First-principles data

Calculations on the 119Sn Mössbauer spectrum of Zr4SnC3 (P63/mmc) with DFT (r2SCAN) yield an isomer shift at Sn nuclei (CaSnO3 or SnO2 standard) of 2.07 mm/s, a ΔE_Q(Sn) of 2.57 mm/s, an electric field gradient V_zz at Sn of -31.0 ×10²¹ V/m² and a quadrupole asymmetry parameter for tin of 0.00.
With r2SCAN+rVV10, we obtain for A7 P a mean atomic volume of 16 Å^3/atom. Experiment gives P (Cmce) a volume of 19.03 Å³/atom (293 K, diffraction).
With hybrid DFT (HSE06), we obtain for Fr2RbEuF6 (Fm-3m) a calculated E_gap of 5.3 eV.
Calculations on BaPt2Cu (R-3m) with DFT (r2SCAN) yield an electric field gradient V_zz at Ba of -16.3 ×10²¹ V/m², a quadrupole asymmetry parameter for barium of 0.00, a Ba quadrupolar coupling magnitude of 92.8 MHz, a highest zero-field quadrupole resonance frequency of the Ba nuclei of 46.4 MHz, an electric field gradient V_zz at Cu of 4.72 ×10²¹ V/m² and a quadrupole asymmetry parameter for copper of 0.00.
Calculations on Ba4Pd4Ga (P42/n) with DFT (r2SCAN) yield a per-atom electron population of the occupied Ba(5p) states of 6.0, a centroid of the occupied Ba 5p PDOS (E_F = 0) of -14.07 eV, a per-atom electron population of the occupied Pd(4d) states of 9.6, a centroid of the occupied Pd 4d PDOS (E_F = 0) of -2.79 eV, a per-atom electron population of the occupied Ga(4s) states of 1.5 and a centroid of the occupied Ga 4s PDOS (E_F = 0) of -6.18 eV.
With DFT (r2SCAN), we obtain for LaPd4Ge (Cmmm) a bandwidth of hyperbolic dispersion of 0.00 eV and a mean interband ε″ (800–2500 nm) of 46.
Calculations on Y4Se3S (Cmmm) with DFT (r2SCAN) yield a resistivity–mean free path product along the worst axis of 33.1 ×10⁻¹⁶ Ω m².
Calculations on V8Mo4Cr (C2/m) with DFT (r2SCAN) yield a real part of the dielectric function at 633 nm of -1.5 and an imaginary part of the dielectric function at 633 nm of 29.